Computed values

| compound | symmetry | system | theory | remark | result | measured |
|---|---|---|---|---|---|---|
| ZrIrZnIn | F-43m, no. 216 | +2% uniaxial strain parallel to [110] | WC | - | density of states within about 0.2 eV of the Fermi energy 0.237 states/eV per atom; Fermi velocity averaged over the Fermi surface 2.597 10⁵ m/s | - |
| Al4BNSb4 | R3m, no. 160 | - | r2SCAN+SOC | - | mean atomic volume 23.0 Å³/atom | - |
| RbB2NbO6 | R-3, no. 148 | using the KB2NbO6 cell parameters | r2SCAN meta-GGA | - | average nearest-neighbor distance 1.575 Å; mean bond length between the Rb site and its 6 nearest neighbours 2.897 Å | - |
| InGa5B2Sb8 | R3m | - | DFT (PBEsol) | - | mean atomic volume 26.5 Å³/atom | - |
| Sr2Zn2GeSn | P-6m2, no. 187 | using the Ba2Zn2GeSn cell parameters | DFT (PBEsol) | - | bulk resistivity × MFP, directional mean 49.16 10⁻¹⁶ Ω m²; bulk resistivity × MFP, basal plane 37.09 10⁻¹⁶ Ω m²; (ρλ)_c 141.0 10⁻¹⁶ Ω m² | - |
| Rb2HfBr6 | Fm-3m, no. 225 | - | r2SCAN meta-GGA | doubtful | average electron effective mass 1.43 m_e | - |
| NbMo | Imma, no. 74 | - | r2SCAN+rVV10 | - | mean atomic volume 16.5 Å³/atom | - |
| Zr2Zn3In | Pmm2 | - | DFT (PBEsol) | - | lowest zone-center optical phonon frequency (negative if imaginary) 64.98 cm⁻¹ | - |
| LaMgNi2Ga2 | P-3m1, no. 164 | - | BLYP | - | density of states within about 0.2 eV of the Fermi energy 0.662 states/eV per atom | - |
| CaAu2Sn2 | I4/mmm, no. 139 | - | OFR2 | - | heat of formation -0.42 eV per atom | - |
| K2TaNbO6 | Imm2, no. 44 | - | DFT-LDA | doubtful: it includes the strain energy of another functional's geometry | excess enthalpy over a mechanical mixture of Amm2 KNbO3 and Amm2 KTaO3 1.248 meV atom⁻¹ | - |
| NiAs-type aluminum arsenide | - | +2.4% biaxial strain parallel to (0001), zero out-of-plane strain | DFT (PBEsol) | without LO-TO splitting | highest-frequency Γ mode without LO–TO splitting 383 cm⁻¹ | unstrained AlAs (zinc blende, F-43m): highest zone-centre phonon = 363 cm⁻¹ (Raman) |